r²SCAN predicts that TiNi$_7$ (No. 187) (in the VNi$_7$ lattice) has a theoretical band gap of 0.00 eV.

HSEsol gives Ni$_2$Ga$_2$Se$_5$ (No. 164) a theoretical band gap of 0.00 eV.

HSE06 gives BaOsF$_6$ (No. 166) a theoretical band gap of 2.18 eV.

HSE06 predicts that BiAs2InSe2Te4 (Pm) (+3% biaxial strain in the (001) plane) has a theoretical band gap of 0.48 eV.

PBEsol+DMFT gives Mn$_2$Ni$_3$Zn (No. 164) a theoretical band gap of 0.00 eV.

LDA gives RbScTe$_2$ (No. 166) a theoretical band gap of 0.60 eV.

HSE06 gives GeAs$_2$S$_2$Te$_2$ (No. 25) (0.5 GPa) a theoretical band gap of 0.00 eV.

PBEsol+DMFT predicts that PbVS$_3$ (No. 36) has a theoretical band gap of 0.00 eV.

WC gives Pt$_5$Ag (No. 123) ((100) in-plane biaxial strain of +0.8%) a theoretical band gap of 0.00 eV.

HISS predicts that Sb$_2$CrO$_2$S$_3$ (No. 139) (opposite spins on successive (101) layers) has a theoretical band gap of 0.00 eV.

TASK predicts that Pb$_2$MgZn$_3$S$_6$ (No. 6) (in the Cd$_2$MgZn$_3$S$_6$ lattice) has a theoretical band gap of 2.15 eV.

LDA predicts that TaW$_2$Re$_4$ (No. 107) has a theoretical band gap of 0.00 eV.

r²SCAN gives Sr$_2$TeSeV$_4$O$_{16}$ (No. 12) (under uniaxial strain of +1.5% in the [100] direction) a theoretical band gap of 1.69 eV.

PBEsol gives TiSe (Pnma) (-1.2% biaxial strain in the (001) plane) a theoretical band gap of 0.00 eV.

HSE06 gives CdSnO$_3$ (No. 167) ((0001) in-plane biaxial strain of +1%) a theoretical band gap of 2.34 eV. As measured, unstrained CdSnO3 (Pnma) has a band gap of 3.0 eV (powder).

HSE06+D3(BJ) gives HfZrSnSe6 (R-3) a theoretical band gap of 0.67 eV.